First-principles data

trigonal As1 In3 P2 (P3m1), (0001) in-plane biaxial strain of +2%; SevenNet-0 (machine-learned potential); V/N: 28 Å³/atom
monoclinic Re1 S2 Te2 W1 (Pm); DFT (LDA); V/N: 22 Å³/atom
Cs4HfTiCl12 (R-3m); DFT (PBEsol); V/N: 30 Å³/atom
trigonal C4 Si2 Ta3 Ti3 (P3m1); AM05; V/N: 12 Å³/atom
ZnMgSeTe (P3m1); DFT (PBE); V/N: 29 Å³/atom
tetragonal La1 Ni2 Sn2 (I4/mmm), under an applied pressure of 8 GPa; DFT (r2SCAN); V/N: 19 Å³/atom
monoclinic ordered Ga1.5Al0.5O3 (Cm); DFT (PBE); V/N: 11 Å³/atom
PbCdSSe (R3m); rev-vdW-DF2; V/N: 25 Å³/atom
tetragonal Ag1 Br1 Cl1 Li1 (P4/mmm), (100) in-plane biaxial strain of +2.4%; PBE+D3; V/N: 22 Å³/atom
HgTaO3 (Pm-3m); SevenNet-0 (machine-learned potential); V/N: 13 Å³/atom
hexagonal Al1 Ti1 (P-6m2); DFT (PBEsol); V/N: 16 Å³/atom
BaSrTi2O6 (Fm-3m); DFT (r2SCAN); V/N: 12 Å³/atom
orthorhombic Si4 Ta1 Ti3 (Pmmm); DFT (PBE); V/N: 15 Å³/atom
HfTiN2 (P-6m2); rSCAN; V/N: 11 Å³/atom
hexagonal Ag2 In1 (P63/mmc); MACE-MPA-0 (machine-learned potential); V/N: 20 Å³/atom
tetragonal Ga3 Pd1 Sm1 (I-4m2); DFT (r2SCAN); V/N: 19 Å³/atom
tetragonal ordered BaZr0.5Ti0.5O3 (P4/mmm), under uniaxial strain of +1% in the [001] direction; DFT (r2SCAN); V/N: 14 Å³/atom
trigonal O2 Ti1 (P3121), (0001) in-plane biaxial strain of +1%; Buckingham (force field); V/N: 21 Å³/atom; vs experiment: unstrained O2 Ti1 (P42/mnm): volume 10.39 Å³/atom (diffraction)
rhombohedral ordered Ga0.5Al0.5N (R3m), (0001) in-plane biaxial strain of +3%; DFT (r2SCAN); V/N: 11 Å³/atom
tetragonal Al5 Cu3 Pt2 (P4/mmm), (001) in-plane biaxial strain of +0.75%; EAM (force field) (remark: doubtful: it relaxed to a cell whose proportions differ from the given one's by over 8%); V/N: 15 Å³/atom
CuGe3Te4 (Cmmm), +0.8% uniaxial strain along [001]; CHGNet 0.3.0 (machine-learned potential); V/N: 25 Å³/atom
orthorhombic As1 Ga3 Sb2 (Imm2), (001) in-plane biaxial strain of +2.4%; MACE-MPA-0 (machine-learned potential); V/N: 28 Å³/atom
orthorhombic B4 W1 (Immm), (001) in-plane biaxial strain of -0.75%; MACE-MPA-0 (machine-learned potential); V/N: 9 Å³/atom; vs experiment: unstrained B4 W1 (P63/mmc): volume 7.42 Å³/atom (diffraction)
cristobalite-type BPO4 (I-4), +2.25% biaxial strain in the (001) plane; DFT (PBEsol); V/N: 11 Å³/atom; vs experiment: unstrained BPO4 (I-4): volume 10.38 Å³/atom (diffraction)